Crystal, Symmetry, System, experiment, Method, Remark, Result
La7Bi2SbN2, "I4/mmm, No. 139", "neutral La vacancy defect (site 3 of 3), 24-atom cell, μi = μi(pure element)", -, DFT (r2SCAN), -, formation enthalpy 1.3 eV
cubic perovskite SrSiO3, -, "Nb substituting for Sr, substitution level 1/7", -, PBEsol+DMFT, -, largest paramagnetic-state d-shell local moment at long times 2.857 μB; maximum equal-time d-shell moment 2.942 μB
In3SbS6 (010) surface, "P2_1/m, No. 11", d_slab = 5.8 Å, -, DFT (LDA), -, electron affinity (EA) 5.1 eV
Cs2CeI6 (111) surface, "Fm-3m, No. 225", d_slab = 20.3 Å, -, HSEsol, -, ionization energy 6.4 eV
NiCo2Te4, "I4_1/amd, No. 141", "neutral Ni vacancy defect, 28 atoms per supercell", -, DFT (r2SCAN), -, density of electronic states g(E) within roughly 0.4 eV on either side of the Fermi level 0.440 states/eV per atom
Hg2Zn3Se4Te, "R3m, No. 160", -, -, HSE03, -, calculated Eg^dir 0.491 eV; direction-averaged hole mass mh (harmonic mean) 0.171 m₀
MoO2Cl2, -, "H substituting for O (site 2 of 2) in a sheet, 1 in 8", -, DFT (PBEsol), -, electron affinity (EA) 5.5 eV
Hf4Nb3C7, C2/m, -, -, PET-MAD-S 1.6 (machine-learned potential), -, enthalpy of formation -1.0 eV/atom
Ru4Cu3Al7, P4/mmm, -, -, DFT (LDA), -, density of electronic states g(E) within roughly 0.4 eV on either side of the Fermi level 0.359 states/eV per atom
LuFeNO, P4/mmm, -, -, PET-OMat-S (machine-learned potential), -, elastic constant C44 79.70 GPa; Poisson's ratio (Voigt–Reuss–Hill average) 0.248; polycrystalline P-wave velocity 5.653 km/s; polycrystalline transverse sound velocity 3.271 km/s; Debye temperature from elastic wave velocities 469.1 K
Hf3ZrS2Se6, "P3m1, No. 156", "neutral Se antisite on the S site (site 2 of 2), 36-atom cell, μi = μi(pure element)", -, r2SCAN+D3(BJ), -, formation enthalpy 0.5 eV
Ni3AuBi8, R-3, "(0001) surface, 3.7 Å film", -, HISS, doubtful, density of electronic states g(E) within roughly 0.2 eV on either side of the Fermi level 0.367 states/eV per atom
hexagonal LaBr3, "P6_3/m, No. 176", -, band gap 5.9 eV, hybrid DFT (HSE06), -, calculated band gap 4.7 eV
Ba2PtPdGa6, "R-3m, No. 166", -, -, DFT (r2SCAN), -, unit-cell edge length a 6.583 Å; unit-cell edge length c 17.91 Å; mass density 7.369 g cm⁻³; ⟨dNN⟩ 2.689 Å; minimum nearest-neighbour distance 2.462 Å
Cu2GeSeS2, "Cc, No. 9", -, -, DFT (LDA), doubtful: it includes the strain energy of another functional's geometry, "energy of mixing ΔE_mix (reference states: Cu2GeSe3 and Cu2GeS3, both in space group Cc) 9.957 meV atom⁻¹"
Ta2MoCrN4 (11-20) surface, "P-6m2, No. 187", d_slab = 4.2 Å, -, DFT (PBEsol), -, surface energy σ 2.7 J/m²
Cs4RhO4, C2/m, "(010) surface, 9.9 Å film", -, hybrid DFT (HSE06), -, ionization energy 4.3 eV
HfMoSn2Se8, C2/m, -, -, DFT (PBEsol), not the ground state, density of electronic states g(E) within roughly 0.4 eV on either side of the Fermi level 0.503 states/eV per atom; maximum site-projected spin moment 0.000 μB
HfTi3Cr3N7, I4mm, -, -, hybrid DFT (HSE06), not the ground state, maximum site-projected spin moment 2.603 μB
Al5As2Sb3 (11-20) surface, "R3m, No. 160", d_slab = 6.3 Å, -, PET-OMAD-S (machine-learned potential), -, surface energy σ 0.6 J/m²
Y6C2N (010) surface, "C2/m, No. 12", d_slab = 5.3 Å, -, DFT (PBEsol), -, workfunction 2.9 eV
TiNb2Sb, P42/mmc, -, -, optB88-vdW, -, density of electronic states g(E) within roughly 0.4 eV on either side of the Fermi level 1.112 states/eV per atom
Zr3S2Se3Te, -, "neutral Zr vacancy defect (next to 1 S, 4 Se and 1 Te) in a sheet, 27-atom cell, μi = μi(pure element)", -, vdW-DF-C09, doubtful: it includes the strain energy of another functional's geometry, formation enthalpy 5.3 eV
La2InGe2, "P4/mbm, No. 127", -, -, HISS, -, density of electronic states g(E) within roughly 0.4 eV on either side of the Fermi level 0.368 states/eV per atom